Simulation summary

Calculations on Pt$_2$FeMn (space group I-4m2, no. 119) with DFT (PBE) yield a volume per atom of 14.4 Å³ per atom. Calculations on Al$_2$B$_3$N$_4$P (space group Cm, no. 8) (under an applied pressure of 3 GPa) with DFT-LDA (remark: doubtful: the gap is so narrow that the bands may be crossed or inverted) yield a calculated VBM–CBM gap of 0.04 eV. With DFT (PBE), we obtain for alpha-manganous sulfide (space group Fm-3m, no. 225) (under an applied pressure of 3 GPa) (remark: not the ground state) a density of states within about 0.2 eV of the Fermi energy of 0.570 states/eV per atom, a Fermi velocity averaged over the Fermi surface of 5.657 10⁵ m/s, a spin polarization P close to the Fermi level of -14.85 %, a maximum site-projected spin moment of 3.972 Bohr magnetons, a directionally averaged bare plasma frequency of 5.803 eV and a product of resistivity and electron mean free path, averaged over directions of 9.131 10⁻¹⁶ Ω m². In the lab, MnS (α, Fm-3m) at ambient pressure shows an ordered moment of 5 μB (for Mn, 4.2 K). With DFT (PBE), we obtain for InLiCs$_2$Cl$_6$ (space group R-3m, no. 166) a calculated E$_g$^dir of 3.127 eV. With DFT (PBEsol), we obtain for tetragonal Ti2CaBaO6 (space group No. 123) (remark: doubtful) a directionally averaged hole effective mass (harmonic mean) of 1.130 mₑ. Calculations on RbVMnO6 (space group Imma) with DFT-LDA yield a formation energy of -1.99 eV per atom. Calculations on B2 PtHf (space group Pm-3m, no. 221) with r2SCAN meta-GGA yield a density of states within about 0.2 eV of the Fermi energy of 0.729 states/eV per atom, a Fermi velocity averaged over the Fermi surface of 6.589 10⁵ m/s, a Voigt–Reuss–Hill shear modulus of 36.30 GPa, a VRH Young's modulus of 102.6 GPa, a C$_{11}$ of 227.3 GPa and a C$_{12}$ of 180.9 GPa. With DFT (PBE), we obtain for ZnCd$_2$MgO$_4$ (space group P3m1, no. 156) a calculated E$_g$^dir of 0.389 eV. Calculations on Cd3HgTe4 (space group Pm) (+1.5% uniaxial strain along [010]) with optB88-vdW yield an E(ε) − E(0) of 0.705 meV/atom and a uniaxial stress (tension positive) of 0.416 GPa. With PBE+D3, we obtain for Na$_2$S$_3$ (disodium trisulfide) (space group Cmc2$_1$, no. 36) a formation energy of -0.80 eV per atom. Measurements on Na2S3 (phase not stated) find a formation enthalpy of -103.4 kcal/mol (298 K). Calculations on InSb (indium monoantimonide) with PW91 yield a volume per atom of 36.1 Å³ per atom. Measurements on InSb (F-43m) find a volume of 33.85 Å³/atom (diffraction). With DFT (PBEsol), we obtain for In$_3$P$_2$Sb (space group P3m1, no. 156) a B$_0$ of 57 GPa. With MACE-MPA-0 (machine-learned potential), we obtain for In$_3$YN$_4$ (space group Cmmm, no. 65) (+0.75% (100) biaxial strain) a volume per atom of 13.6 Å³ per atom. With DFT (PBEsol), we obtain for NaPb3 (space group Pm-3m) a crystallographic density D$_x$ of 9.435 g/cm3, an average nearest-neighbor distance ⟨d$_{NN}$⟩ of 3.423 angstrom, a cell length a of 4.841 angstrom and an average distance from the Na site to its 12 nearest neighbors of 3.423 angstrom. In experiments on it, a = 4.88 Å (fcc). Calculations on ReTlS$_4$ (space group I4$_1$/amd, no. 141) (in the CsReS$_4$ lattice) with PBE0@PBE yield a calculated VBM–CBM gap of 2.58 eV. Calculations on Ni$_3$Co$_3$Mo$_2$ (space group Pmmm, no. 47) (in the Fe$_2$Co$_3$Ni$_3$ lattice) with DFT (PBEsol) yield an average nearest-neighbor distance ⟨d$_{NN}$⟩ of 2.455 angstrom and an average distance from the Mo site to its 12 nearest neighbors of 2.466 angstrom. Calculations on AlGaN2 (space group P3m1) (at 3 GPa) with DFT (PBE) yield a calculated E$_g$^dir of 2.773 eV. With rVV10, we obtain for LaNbN2Br2 (space group Pmm2) (remark: doubtful: it includes the strain energy of another functional's geometry) a formation energy of -1.41 eV per atom. With DFT (PBEsol), we obtain for Cu$_4$OCl$_2$ (space group I4/mmm, no. 139) a cell length a of 3.711 angstrom, a lattice parameter c of 14.59 angstrom, a crystallographic density D$_x$ of 5.636 g/cm3, an average nearest-neighbor distance ⟨d$_{NN}$⟩ of 2.132 angstrom, a shortest O nearest-neighbour distance of 1.856 angstrom and a distance from O to its farthest first-shell neighbor of 1.856 angstrom. Calculations on Cu$_6$Ni$_2$Pt$_3$Co (space group Pmm2, no. 25) (-2.4% (100) biaxial strain) with DFT (PBEsol) yield a density of states within about 0.4 eV of the Fermi energy of 0.833 states/eV per atom, a spin polarization P close to the Fermi level of -23.76 %, a maximum site-projected spin moment of 1.582 Bohr magnetons and a mean in-plane normal stress in the tension-positive convention of -6.506 GPa. With SevenNet-0 (machine-learned potential), we obtain for Co (space group Fm-3m) a Voigt–Reuss–Hill shear modulus of 56.43 GPa, a VRH Young's modulus of 146.8 GPa, a C$_{11}$ of 168.5 GPa, a C$_{12}$ of 99.44 GPa and a C$_{44}$ of 78.41 GPa. In the lab, Co (Fm-3m) shows a Young's modulus of 199.7 GPa (β (fcc), 298 K), a C11 of 225 GPa (298 K), a C12 of 160 GPa (298 K) and a C44 of 92 GPa (298 K). In the lab, Co (P63/mmc) shows a shear modulus of 76.532 GPa. Calculations on MoTa$_2$VSi$_8$ (space group P4/mmm, no. 123) with DFT-LDA yield a volume per atom of 13.5 Å³ per atom. Calculations on AuBr (aurous bromide) (space group P4$_2$/ncm, no. 138) (+2.4% (001) biaxial strain) with r2SCAN+D3(BJ) yield a volume per atom of 27.9 Å³ per atom. Experiment gives unstrained AuBr (P42/ncm) a volume of 28.02 Å³/atom (diffraction). With DFT (PBEsol), we obtain for Pd$_4$GeSi$_3$ (space group Pmc2$_1$, no. 26) (in the Ni$_4$GeSi$_3$ lattice) a density of states within about 0.4 eV of the Fermi energy of 0.199 states/eV per atom. Calculations on GaInP$_2$ (space group Cm, no. 8) with DFT (PBE) yield a crystallographic density D$_x$ of 4.344 g/cm3, an average nearest-neighbor distance ⟨d$_{NN}$⟩ of 2.437 angstrom, a cell length a of 15.01 angstrom, a lattice constant b of 4.037 angstrom, a lattice parameter c of 7.019 angstrom and a lattice parameter β (conventional cell) of 117.6 degrees. With PBE+U, we obtain for In$_5$Co$_2$Gd$_4$ (space group P2/m, no. 10) a calculated k-mesh bandgap (can be wider than the actual bandgap, values under 0.1 eV given as 0) of 0.00 eV. With DFT (PBEsol), we obtain for NiAs-type nickel sulphide (+2.4% (11-20) biaxial strain) a volume per atom of 13.0 Å³ per atom. Experimentally, unstrained NiS (P63/mmc) has a volume of 13.60 Å³/atom (diffraction). Calculations on Ga (elemental gallium) (space group Cmce, no. 64) (under an applied pressure of 8 GPa) with DFT-LDA yield a lowest optical phonon frequency at Γ (imaginary shown as negative) of 85.31 cm^-1. With DFT (PBEsol), we obtain for NaInS2 (space group R-3m) (+1% biaxial strain in the (0001) plane) an E(ε) − E(0) of 1.600 meV/atom and a mean in-plane normal stress in the tension-positive convention of 1.219 GPa. Calculations on Al$_2$GaScO$_6$ (space group R3, no. 146) with MACE-MPA-0 (machine-learned potential) yield a B$_0$ of 200 GPa. Calculations on NbTiO$_4$ (space group P-4m2, no. 115) (under an applied pressure of 3 GPa) with DFT (PBEsol) yield a density of states within about 0.2 eV of the Fermi energy of 0.706 states/eV per atom, a spin polarization P close to the Fermi level of 83.68 % and a maximum site-projected spin moment of 0.350 Bohr magnetons. With DFT (PBE), we obtain for FeVO$_4$ (iron orthovanadate) (space group Cmmm, no. 65) a net magnetization of 0.25 Bohr magnetons per atom.